Computed values

ScInO₃ (R-3) by r²SCAN -> theoretical smallest direct gap 4.097 eV
GaPbIO₆ (P312), biaxial ε∥ = +1%, (0001) plane by DD-r2SCANH -> theoretical smallest direct gap 4.290 eV
Ag₂MgGeS₂Se₂ (Fmm2) by B1WC -> theoretical smallest direct gap 1.429 eV
MgScNO (P4/mmm), at 12 GPa by WC -> theoretical smallest direct gap 0.693 eV
Sb₂ScAlO₆ (R3m) by r²SCAN -> theoretical smallest direct gap 3.766 eV
strontium metavanadate (SrV₂O₆) (C2/m) by GGA-PBEsol -> theoretical smallest direct gap 2.941 eV
HgIn₄P₄Se (R3m) by optB86b-vdW -> theoretical smallest direct gap 0.159 eV
cesium hexafluoroaurate(V) (CsAuF₆) (R-3m), biaxial ε∥ = -1%, (0001) plane by HSE -> theoretical smallest direct gap 4.739 eV
Pb₂SeBr₂ (R-3m) by r2SCAN+rVV10 -> theoretical smallest direct gap 1.703 eV
CsCaP (P4/nmm), ε_biax = +1% in the (001) plane, all other strains zero by SCAN0 -> theoretical smallest direct gap 3.438 eV
hexagonal dilithium peroxide (P6₃/mmc), -0.5% uniaxial strain parallel to [11-20] by WC -> theoretical smallest direct gap 2.055 eV [experiment: unstrained LiO (P63/mmc): optical gap 3.0 eV (powder, 295 K, UV/Vis diffuse reflectance)]
double perovskite NaLa₂TaO₆, biaxial ε∥ = -1.6%, (010) plane by SG4 -> theoretical smallest direct gap 4.071 eV